{"formula": "sodium oxide NaO", "sg": "#189", "xc": "PBEsol", "remark": "without LO-TO splitting", "highest optical phonon frequency at Γ [1/cm]": 864, "experiment": "highest zone-centre phonon = 794 cm⁻¹ (powder, Raman)"}
{"formula": "potassium aluminum indium telluride K2AlInTe4", "sg": "#121", "xc": "LDA", "conduction-band effective mass [m_0]": 0.34}
{"formula": "strontium yttrium scandium telluride SrYScTe4", "sg": "#10", "case": "(001) plane strained biaxially by +1.6%", "xc": "r2SCAN", "theoretical band-gap energy [eV]": 1.05}
{"formula": "LaPdMnGe2", "sg": "I-4m2", "case": "+1% biaxial strain in the (110) plane", "xc": "r2SCAN+rVV10", "volume per atom [Å3/atom]": 19.5}
{"formula": "Nb3W5 intermetallic", "sg": "#65", "xc": "BLYP", "near-Fermi-level density of states (DOS, window half-width ≈ 0.2 eV) [states/eV per atom]": 0.474}
{"formula": "cadmium mercury telluride CdHgTe2", "sg": "#31", "xc": "PBEsol", "formation energy from the elements [eV atom⁻¹]": -0.21}
{"formula": "tetragonal SiS2", "case": "(001) plane strained biaxially by -1.6%", "xc": "PET-OMat-S (machine-learned potential)", "energy difference ΔE with respect to the unstrained lattice [meV/atom]": 0.835, "avg. in-plane stress (+ = tension) [GPa]": -0.365}
{"formula": "Hf3BN2", "sg": "#71", "xc": "WC", "near-Fermi-level density of states (DOS, window half-width ≈ 0.2 eV) [states/eV per atom]": 0.234}
{"formula": "W5Mo4 intermetallic", "sg": "#139", "case": "(100) plane strained biaxially by -1%", "xc": "HISS", "near-Fermi-level density of states (DOS, window half-width ≈ 0.2 eV) [states/eV per atom]": 0.316, "energy difference ΔE with respect to the unstrained lattice [meV/atom]": 6.951, "avg. in-plane stress (+ = tension) [GPa]": -7.109}
{"formula": "potassium sodium thallium oxide KNaTl2O2", "sg": "#8", "xc": "r2SCAN", "directional harmonic mean hole mass ⟨1/mh*⟩⁻¹ [m_0]": 1.514}
{"formula": "Ti4WC4", "sg": "I4/m", "xc": "PET-OMat-S (machine-learned potential)", "remark": "without LO-TO splitting", "highest optical phonon frequency at Γ [1/cm]": 694}
{"formula": "Al2In2AsSb3", "sg": "#25", "xc": "r2SCAN+D3(BJ)-ATM", "formation energy from the elements [eV atom⁻¹]": -0.26}
{"formula": "c-BN", "case": "strained +1.5% in shear between [110] and [001]", "xc": "non-SCC DFTB (tight binding)", "theoretical band-gap energy [eV]": 8.62, "experiment": "unstrained BN (cubic, F-43m): band gap = 6.4 eV"}
{"formula": "Cu4Si2Te5S", "sg": "#8", "xc": "PBEsol", "near-Fermi-level density of states (DOS, window half-width ≈ 0.4 eV) [states/eV per atom]": 0.269, "highest Γ-point phonon frequency of the simulation cell [1/cm]": 353.3, "mixing energy relative to Cu2SiS3 and Cu2SiTe3 in the Imm2 structure [meV/atom]": 38.17}
{"formula": "TiTa3Si2", "sg": "Fmm2", "case": "+1.5% biaxial strain in the (001) plane", "xc": "MS-PBEl", "near-Fermi-level density of states (DOS, window half-width ≈ 0.2 eV) [states/eV per atom]": 0.603}
{"formula": "GaInPAs", "sg": "#17", "xc": "LDA", "theoretical direct band gap [eV]": 0.376}